Simulation summary

formula  symmetry  case  method  remark  calculated band gap [eV]  measured
tetragonal PbLa2Te4  I-42d  -  HSE  -  1.78  -
LiSi2N3  Cmc21  -  DD-r2SCANH  -  7.63  optical gap = 6.4 eV (the energy of exciton creation, at an unstated temperature, by diffuse reflectance)
Lu2TiO5  Cmcm  -  HSE06+D3  -  4.92  -
rhombohedral PrCdPO  R-3m  -  HSE  4f levels left out  2.02  -
orthorhombic MgZn2S3  Cmc21  -  HSE  -  3.88  -
cubic Al2TcCl6  Fm-3m  -  HSE  -  2.12  -
In2SnTe  I-42d  -  HSE  without spin-orbit coupling  0.23  -
orthorhombic Y6Co2In  Immm  -  r²SCAN  -  0.00  -
Au2TeS  Cm  -  HSE  -  0.36  -
two-layer pseudowollastonite (calcium metasilicate)  -  -  HSE  -  6.54  -
AgHg2GaTe4  I-42m  start: HSE06  GW (G0W0@HSE06)  -  0.76  -
orthorhombic Pr2TiO5  Pnma  -  HSE  4f levels left out  5.16  -
trigonal CoSb2O6 (cobalt antimonate)  P-31m  -  r²SCAN  -  1.28  CoSb2O6 (P42/mnm): optical gap = 1.82 eV (powder, UV-visible spectroscopy)
Li2SnSe3  Cc  -  r2SCAN+rVV10  -  1.85  -
Ca3MgSe4  P4/mmm  -  HSE  -  2.98  -
monoclinic Ag2CdGeTe2S2  C2  -  HSE  -  1.05  -
SrRu4Sb12  Im-3  -  r²SCAN  -  0.00  band gap = 0 eV (a metal, no gap)
cubic La3Sc5O12  Ia-3d  -  HSE  -  5.23  -
tetragonal Li2CN2 (lithium cyanamide)  I4/mmm  -  HSE  -  4.89  -
trigonal Zn5Te4S  P3m1  -  DD-RSH-CAM with spin-orbit coupling  -  1.39  -
orthorhombic CuGeAsTe  Pmn21  -  r²SCAN  -  0.00  -
monoclinic Mg3CdO4  Cm  -  HSE  -  3.37  -
monoclinic MgBe2Te3  Cc  -  an optimally tuned hybrid with spin-orbit coupling  -  3.09  -
orthorhombic Eu2Ni2SiC  Immm  -  r²SCAN  -  0.00  -